First-principles data

| formula | space group | system | theory | remark | result | experiment |
|---|---|---|---|---|---|---|
| rhombohedral Cd3HgZn4Se8 | R3m | - | HSE06+D3(BJ)-ATM | - | computed widest gap near the Fermi level 1.335 eV; computed gap between filled and empty levels 1.335 eV | - |
| hexagonal Ca3Ag3P2As | P-62m | (10-10) slab, 18.1-Å-thick slab | LDA | - | work function 2.64 eV | - |
| half-Heusler ErNiSb | F-43m | - | PET-OMat-S (machine-learned potential) | - | volume 20.9 Å³ per atom | volume = 20.55 Å³/atom (diffraction) |
| TiH2 | - | thin film exposing the (101) face, about 8 Å thick, with fluorine in place of the outermost hydrogen | revPBE | - | density of states within about 0.2 eV of the Fermi level 0.519 states/eV per atom | - |
| rhombohedral Mg2GeHfO6 | R3 | point defect Al_Hf, 1 of 4 replaced | r²SCAN+D3(BJ)-ATM | doubtful: it includes the strain energy of another functional's geometry | substitution energy 4.20 eV | - |
| monoclinic ordered Mg0.875Zn0.125O | C2/m | neutral point defect V_O (site 1 of 4), relative to the pure elements, supercell of 32 atoms | LDA | doubtful: it includes the strain energy of another functional's geometry | formation energy 7.43 eV | - |
| orthorhombic Mo3VS8 | Pmm2 | - | vdW-DF-C09 | - | density of states within about 0.4 eV of the Fermi level 0.241 states/eV per atom | - |
| monoclinic InSe | C2/m | nanosheet, 1L nanosheet | PBE0@PBE | - | electron affinity 3.11 eV | InSe (layered, R3m): electron affinity = 4.45 eV (few layers) |
| hexagonal TiS | P-6m2 | (11-20) slab, 9.8-Å-thick slab | BLYP | doubtful: it includes the strain energy of another functional's geometry | surface energy 1.19 J/m² | - |
| triclinic Sn3Si2GeO12 | P1 | - | PBE | - | mean distance from Ge to its 4 nearest neighbours 1.771 Å | - |
| orthorhombic ordered SnS0.5Se0.5 | Amm2 | nanosheet, number of layers: 3 | rev-vdW-DF2 | doubtful | electron affinity 3.93 eV | - |
| rhombohedral GaAl4P3Sb2 | R3m | (11-20) slab, 6.1-Å-thick slab | PBE | doubtful | work function 5.12 eV | - |